MACE-MPA-0 (machine-learned potential) predicts that TiO2-B has an E_f of -3.21 eV/atom. Measurements on TiO2 (TiO2 type) find a formation enthalpy of -945 kJ/mol. SevenNet-l3i5 (machine-learned potential) predicts that a sheet of Pt4Te5S3 (remark: doubtful: the cell and its end members may not have kept one structure) has a mixing energy relative to isostructural PtTe2 and PtS2 sheets of 23.80 meV per atom. GGA-PBE gives the (11-20) surface of HfMg (space group P-6m2) (4.6 Å film) a mean nearest-neighbour (NN) spacing of 2.961 Å, a film thickness measured between the outermost atomic centers of 3.234 Å and a minimum distance between any two atoms of 2.781 Å. r²SCAN gives SnGeO4 (space group P21/c) a theoretical minimum direct band gap of 1.720 eV. GGA-PBE gives arsenic on the selenium site (As_{Se}) in spinel CdAl2Se4 (12.5% As) a theoretical maximum bandgap in the neighbourhood of the Fermi energy of 0.796 eV and a theoretical E_LUMO − E_HOMO of 0.000 eV. Experimentally, undoped CdAl2Se4 (I-4) has a band gap of 3.08 eV (13 K, optical energy gap). GGA-PBE predicts that a (10-10) film of ZnTe (about 11 Å thick, with Se for the outermost Te) has an IP of 5.46 eV. DFT-LDA predicts that a neutral Sb interstitial in K2Sb2HfS6 (space group P-3) (33-atom cell) has a theoretical maximum bandgap in the neighbourhood of the Fermi energy of 0.626 eV and a theoretical E_LUMO − E_HOMO of 0.000 eV. PET-MAD-S 1.6 (machine-learned potential) predicts that Ga substituting for Ge (site 1 of 2) in SnGe2SeTe2 (space group Cm) (1 in 8) has a ΔE_sub of -0.27 eV. revPBE predicts that the (10-10) surface of PdAu (space group R-3m) (5.7 Å film) has a DOS within ~0.2 eV of E_F of 0.880 states/eV per atom. rVV10 gives neutral hydrogen at an interstitial site (H_{i}) in PtSSe (space group P-3m1) (24-atom cell, from the pure elements) (remark: doubtful: it includes the strain energy of another functional's geometry) a defect formation enthalpy ΔH_f of 0.93 eV. GGA-PBEsol gives the (100) surface of CoB (space group Pnma) (12.7 Å film) a mean nearest-neighbour (NN) spacing of 1.937 Å, a film thickness measured between the outermost atomic centers of 11.68 Å and a minimum distance between any two atoms of 1.807 Å. HSE predicts that magnesium on the strontium site (Mg_{Sr}) in Ba3SrS4 (space group Pm-3m) (1 in 4) has a theoretical maximum bandgap in the neighbourhood of the Fermi energy of 3.229 eV and a theoretical E_LUMO − E_HOMO of 3.229 eV. PET-MAD-S 1.6 (machine-learned potential) predicts that gallium on the cadmium site (Ga_{Cd}) in Zn2CdSb2P4 (space group P-42m) (1 in 4) has a ΔE_sub of -0.04 eV. GGA-PBEsol gives zinc on the antimony site (Zn_{Sb}) (site 4 of 4) in a sheet of Sb4SSeTe4 (1 in 8) (remark: doubtful) a work function φ of 5.52 eV. MS2 gives Pt2SSe2Te (space group P3m1) a DOS within ~0.2 eV of E_F of 0.223 states/eV per atom. r²SCAN predicts that a neutral Li interstitial in YLuTa2O8 (space group P2) (24-atom cell, from the pure elements) (remark: doubtful: it includes the strain energy of another functional's geometry) has a defect formation enthalpy ΔH_f of 0.67 eV.